Q: What does DFT-LDA give for TiGeO4 (space group Pnc2)?
A: The calculated lowest direct bandgap is 2.624 eV.

Task: estimate the HSE06@PBE result for cubic GaO6SbSr2 (space group Fm-3m) (+2% biaxial strain in the (110) plane).
Answer: calculated lowest direct bandgap 2.401 eV

Q: What does rev-vdW-DF2 give for PbSnO2 (space group P4mm) (+1.5% uniaxial strain along [110])?
A: The calculated lowest direct bandgap is 1.863 eV.

Task: estimate the PBE+D4 result for trigonal CdH6KLu (space group P3m1).
Answer: calculated lowest direct bandgap 1.503 eV

Q: What does HSE06@PBE give for tetragonal O5Ta2 (space group I4/mmm)?
A: The calculated lowest direct bandgap is 3.436 eV.
When O5Ta2 (Amm2) is measured, the band gap is 4.0 eV (powder, diffuse reflectance).

Q: What does DFT-LDA give for trigonal S3Se5W4 (space group P3m1) (-2% biaxial strain in the (0001) plane)?
A: The calculated lowest direct bandgap is 1.653 eV.

Task: estimate the DFT (PBEsol) result for monoclinic AlIn5N6 (space group Cm) (+2.25% uniaxial strain along [100], other dimensions held) (remark: doubtful: the gap is so narrow that the bands may be crossed or inverted).
Answer: calculated lowest direct bandgap 0.032 eV

Q: What does WC give for orthorhombic NbO6Pb2Sc (space group Amm2) (-0.5% biaxial strain in the (001) plane)?
A: The calculated lowest direct bandgap is 2.737 eV.
As measured, unstrained NbO6Pb2Sc (alloy, Pm-3m) has a band gap of 3.2 eV (optical absorption edge).

Task: estimate the DFT (PBEsol) result for cubic H3MgTl (space group Pm-3m) (+1% biaxial strain in the (110) plane).
Answer: calculated lowest direct bandgap 2.852 eV

Q: What does PBE0@PBE give for normal spinel Ga2MgO4 (+4.5% biaxial strain in the (001) plane, other dimensions held)?
A: The calculated lowest direct bandgap is 5.180 eV.

Task: estimate the DFT (PBEsol) result for cubic BaO3Ti (space group Pm-3m).
Answer: calculated lowest direct bandgap 1.906 eV
In experiments on BaO3Ti (Pm-3m), the band gap is 3.41 eV (thermal gap from high-temperature equilibrium conductivity (above 600 C), conductivity minimum vs PO2).

Task: estimate the HSE06 hybrid DFT result for trigonal HfS4Zr (space group P3m1).
Answer: calculated lowest direct bandgap 2.470 eV

Task: estimate the HSEsol result for tetragonal Na2NbO6Sb (space group P4/mmm).
Answer: calculated lowest direct bandgap 3.315 eV

Task: estimate the r2SCAN meta-GGA result for phoenicochroite (CrO5Pb2) (+1.6% uniaxial strain along [100], other dimensions held).
Answer: calculated lowest direct bandgap 2.224 eV

Q: What does DFT (PBE) give for tetragonal BrClIn2 (space group P4/mmm)?
A: The calculated lowest direct bandgap is 1.133 eV.

Q: What does HSE06 hybrid DFT give for orthorhombic AsNbO6Pb2 (space group Pmm2)?
A: The calculated lowest direct bandgap is 1.485 eV.

Task: estimate the optB88-vdW result for trigonal AlN3ScY (space group P3m1).
Answer: calculated lowest direct bandgap 1.572 eV

Q: What does SCAN give for monoclinic O8Ti3Zr (space group P2/m) (-3% biaxial strain in the (010) plane, other dimensions held)?
A: The calculated lowest direct bandgap is 2.528 eV.

Task: estimate the HSE06@PBE result for monoclinic HfO6SiZr (space group P2) (at 2 GPa).
Answer: calculated lowest direct bandgap 6.502 eV

Task: estimate the GLLB-SC result for Ge3Si (space group R3m) (-0.75% biaxial strain in the (0001) plane).
Answer: calculated lowest direct bandgap 0.774 eV

Task: estimate the HSE06@PBE result for rhombohedral AlGaSb2 (space group R3m) (at 0.5 GPa).
Answer: calculated lowest direct bandgap 0.726 eV

Task: estimate the DFT (PBEsol) result for tetragonal AlO4Ta (space group P-4m2).
Answer: calculated lowest direct bandgap 3.008 eV

Task: estimate the DFT (PBEsol) result for GaN (+2.4% biaxial strain in the (11-20) plane).
Answer: calculated lowest direct bandgap 1.476 eV
Measurements on unstrained GaN (2H, P63mc) find a band gap of 3.44 eV (direct).

Q: What does HSE06@PBE give for BaH2 (space group Pnma) (-2.4% uniaxial strain along [100])?
A: The calculated lowest direct bandgap is 4.332 eV.

Task: estimate the HSE06 hybrid DFT result for NaNbO3 (space group R3c).
Answer: calculated lowest direct bandgap 4.312 eV
Measurements on NaNbO3 (Pbcm) find a smallest direct gap of 4.45 eV (295 K, spectroscopic ellipsometry).

Task: estimate the HSE06@PBE result for orthorhombic Ge3O8Si (space group Cmmm) (+1.5% biaxial strain in the (001) plane, other dimensions held).
Answer: calculated lowest direct bandgap 3.941 eV

Task: estimate the PBE0 result for h-BN (space group P63/mmc).
Answer: calculated lowest direct bandgap 5.574 eV
When BN (hexagonal (layered), P63/mmc) is measured, the smallest direct gap is 6.42 eV (film, 300 K, photocurrent excitation spectroscopy).

Q: What does HSE06@PBE give for orthorhombic CdClHgP (space group Pmm2)?
A: The calculated lowest direct bandgap is 1.898 eV.

Task: estimate the HSE06@PBE result for Ge2HfN4 (space group Pm).
Answer: calculated lowest direct bandgap 2.771 eV

Task: estimate the HSE06@PBE result for monoclinic GeO8Si3 (space group C2/m).
Answer: calculated lowest direct bandgap 5.918 eV

Task: estimate the DFT (PBEsol) result for rhombohedral Cu3SSe3Ta (space group R3m) (+1.5% biaxial strain in the (11-20) plane).
Answer: calculated lowest direct bandgap 2.062 eV

Q: What does r2SCAN+rVV10 give for rhombohedral GeMg2O6Ti (space group R3) (+3.6% biaxial strain in the (0001) plane)?
A: The calculated lowest direct bandgap is 3.349 eV.